HfNi5As (space group #123) by r2SCAN -> E_form -0.38 eV atom⁻¹
Co2NiCu (space group P4mm) by PBEsol -> E_form 0.06 eV atom⁻¹
NaAg3HfO4 (space group #215) by MACE-MPA-0 (machine-learned potential) -> E_form -1.21 eV atom⁻¹
VAu (space group #221) by MS2 (remark: doubtful: it includes the strain energy of another functional's geometry) -> E_form 0.01 eV atom⁻¹
Ca2CdAsSb (space group Cmc21) by PET-OMat-S (machine-learned potential) -> E_form -0.85 eV atom⁻¹
Mg5Cd (space group Amm2) by BLYP -> E_form -0.05 eV atom⁻¹
PtAgF6 (space group #148), initial symmetry P-1 by RPA@r²SCAN -> E_form -1.20 eV atom⁻¹
LaY2ScP4 (space group Imma) by PET-OMAD-S (machine-learned potential) -> E_form -1.51 eV atom⁻¹
V3Re5 (space group P4/mmm) by RPA@r²SCAN -> E_form -0.21 eV atom⁻¹
RhGa (space group #198) by optPBE-vdW -> E_form -0.57 eV atom⁻¹ [measured: RhGa (Pm-3m): formation enthalpy -146.4 kJ/mol (powder, high-temperature direct synthesis calorimetry)]
SnB2O3F2 (space group #157) by SevenNet-0 (machine-learned potential) -> E_form -2.38 eV atom⁻¹
Al3O (space group P6322) by SCAN (remark: doubtful: it includes the strain energy of another functional's geometry) -> E_form -0.65 eV atom⁻¹